HSE06 gives a neutral missing Sb atom (site 1 of 4) in In5Al2Sb7 [P1, #1] (28-site supercell) a calculated largest eigenvalue gap in the neighborhood of the Fermi level of 0.301 eV and a calculated energy gap between occupied and unoccupied states of 0.000 eV.
HSE06+D3(BJ) predicts that a neutral Te vacancy (site 5 of 5) in Bi3SbSTe5 [Cm] (30-atom cell) has a calculated largest eigenvalue gap in the neighborhood of the Fermi level of 0.594 eV and a calculated energy gap between occupied and unoccupied states of 0.594 eV.
B3LYP gives Ni substituting for Hg in HgO [P3221] (1 in 12) a calculated largest eigenvalue gap in the neighborhood of the Fermi level of 2.065 eV, a calculated energy gap between occupied and unoccupied states of 2.065 eV, a net μ_spin per cell of 2 μ_B and a largest local magnetic moment (spin contribution) of 1.663 μ_B. As measured, undoped HgO (Pnma) has a band gap of 1.9 eV (powder).
HSE06 gives beta-MoSi2 [P6222, #180] a calculated largest eigenvalue gap in the neighborhood of the Fermi level of 0.555 eV and a calculated energy gap between occupied and unoccupied states of 0.555 eV.
TPSSh gives zinc-blende CdSe a calculated largest eigenvalue gap in the neighborhood of the Fermi level of 1.357 eV and a calculated energy gap between occupied and unoccupied states of 1.357 eV. Experiment gives it a band gap of 1.71 eV (zinc blende).
HSE06 predicts that Sr2Ta2O7 [Cmcm, #63] has a calculated largest eigenvalue gap in the neighborhood of the Fermi level of 4.503 eV and a calculated energy gap between occupied and unoccupied states of 4.503 eV. Experiment gives Sr2Ta2O7 (Cmcm) a band gap of 4.5 eV.
HSE06 predicts that LaYO3 [P-6m2, #187] has a calculated largest eigenvalue gap in the neighborhood of the Fermi level of 3.145 eV and a calculated energy gap between occupied and unoccupied states of 3.145 eV.
r2SCAN predicts that Rb4Ag2As2SeS7 [P1, #1] (dopant pair: middle) has a calculated largest eigenvalue gap in the neighborhood of the Fermi level of 1.704 eV and a calculated energy gap between occupied and unoccupied states of 1.704 eV.
r2SCANh predicts that Tl substituting for In (next to 1 P and 3 S) in In5P3S3 [Pm] (1 in 15) has a calculated largest eigenvalue gap in the neighborhood of the Fermi level of 1.606 eV and a calculated energy gap between occupied and unoccupied states of 1.606 eV.
r2SCAN+rVV10 gives a neutral missing O atom (site 2 of 4) in MgZn6O7 [Imm2, #44] (28-site supercell) a calculated largest eigenvalue gap in the neighborhood of the Fermi level of 1.432 eV and a calculated energy gap between occupied and unoccupied states of 1.432 eV.
HSE06 gives an Y-for-La substitution in tetragonal LaVO4 [I41/amd, #141] (1 of 8 replaced) a calculated largest eigenvalue gap in the neighborhood of the Fermi level of 4.563 eV and a calculated energy gap between occupied and unoccupied states of 4.563 eV. Measurements on LaVO4 (P21/c) find an optical gap of 3.4 eV (roughly, from a Tauc plot that assumes an indirect gap, at room temperature, by diffuse reflectance, on a polycrystal).
HSE06 gives a Bi-for-Nb substitution in ilmenite-type LiNbO3 [R-3, #148] (1 of 8 replaced) a calculated largest eigenvalue gap in the neighborhood of the Fermi level of 4.177 eV and a calculated energy gap between occupied and unoccupied states of 4.177 eV. In the lab, undoped LiNbO3 (trigonal, R3c) shows a band gap of 4.0 eV.
HSE06 predicts that RbTlIn2Cl4 [P2/m] has a calculated largest eigenvalue gap in the neighborhood of the Fermi level of 3.050 eV and a calculated energy gap between occupied and unoccupied states of 3.050 eV.
DD-RSH-CAM gives Cd6S2SeTe3 [P3m1, #156] a calculated largest eigenvalue gap in the neighborhood of the Fermi level of 1.246 eV and a calculated energy gap between occupied and unoccupied states of 1.246 eV.
HSEsol predicts that a P-for-S substitution (site 2 of 3) in La3CuGeS7 [P63, #173] (1 of 14 replaced) has a calculated largest eigenvalue gap in the neighborhood of the Fermi level of 1.216 eV, a calculated energy gap between occupied and unoccupied states of 0.624 eV, a net μ_spin per cell of 1 μ_B and a largest local magnetic moment (spin contribution) of 0.262 μ_B. Measurements on undoped La3CuGeS7 (hexagonal, P63) find a band gap of 2.57 eV (approximate).
HISS gives an As-for-Se substitution (next to 1 Y) in Ba2YInSe5 [P21, #4] (1 of 20 replaced) (remark: doubtful) a calculated largest eigenvalue gap in the neighborhood of the Fermi level of 1.299 eV. In the lab, undoped Ba2YInSe5 (Cmc21) shows a band gap of 2.31 eV (powder, diffuse reflectance).
HSE06 predicts that MgCd7S8 [P3m1, #156] has a calculated largest eigenvalue gap in the neighborhood of the Fermi level of 2.457 eV and a calculated energy gap between occupied and unoccupied states of 2.457 eV.
rVV10 predicts that As substituting for Sb (site 1 of 2) in Sb2S3 [P21/c] (1 in 16) has a calculated largest eigenvalue gap in the neighborhood of the Fermi level of 1.322 eV and a calculated energy gap between occupied and unoccupied states of 1.322 eV. In the lab, undoped Sb2S3 (antimonite, Pnma) shows a band gap of 1.7 eV.
HSE06 gives a Zr-for-Ba substitution (6-fold site) in gurimite (Ba3V2O8) (x_Zr = 8.33%) (remark: doubtful: the cell's symmetry or starting geometry may have kept it from a lower structure) a calculated largest eigenvalue gap in the neighborhood of the Fermi level of 4.238 eV, a calculated energy gap between occupied and unoccupied states of 0.232 eV and a largest local magnetic moment (spin contribution) of 0.231 μ_B. As measured, undoped Ba3V2O8 (rhombohedral, R-3m) has an optical gap of 4.0 eV (fundamental absorption boundary, optical absorption).
r2SCAN+rVV10 predicts that Mg substituting for Si in orthorhombic SiSe2 [Ibam] (1 in 12) (remark: doubtful: the moment doesn't fit the electron count, so bands are partly filled on this k-mesh) has a calculated largest eigenvalue gap in the neighborhood of the Fermi level of 1.856 eV and a calculated energy gap between occupied and unoccupied states of 0.000 eV. As measured, undoped SiSe2 (phase not stated) has a band gap of 2.4 eV.
HSE06 gives Ga8PAs7 [Fmm2, #42] a calculated largest eigenvalue gap in the neighborhood of the Fermi level of 1.534 eV and a calculated energy gap between occupied and unoccupied states of 1.534 eV.
HSE06 gives aluminate sodalite Cd4Al6O12S a calculated largest eigenvalue gap in the neighborhood of the Fermi level of 4.356 eV and a calculated energy gap between occupied and unoccupied states of 4.356 eV.
TPSSh gives a neutral native vanadium interstitial in CsVSe3 [C2221, #20] (40-site supercell) (remark: doubtful) a calculated largest eigenvalue gap in the neighborhood of the Fermi level of 0.372 eV, a calculated energy gap between occupied and unoccupied states of 0.372 eV, a net μ_spin per cell of 3 μ_B and a largest local magnetic moment (spin contribution) of 0.884 μ_B.
HSE06 gives Re substituting for In in chalcopyrite AgInS2 [I-42d] (1 in 8) a calculated largest eigenvalue gap in the neighborhood of the Fermi level of 0.955 eV and a calculated energy gap between occupied and unoccupied states of 0.505 eV. As measured, undoped AgInS2 (chalcopyrite, I-42d) has a band gap of 1.9 eV.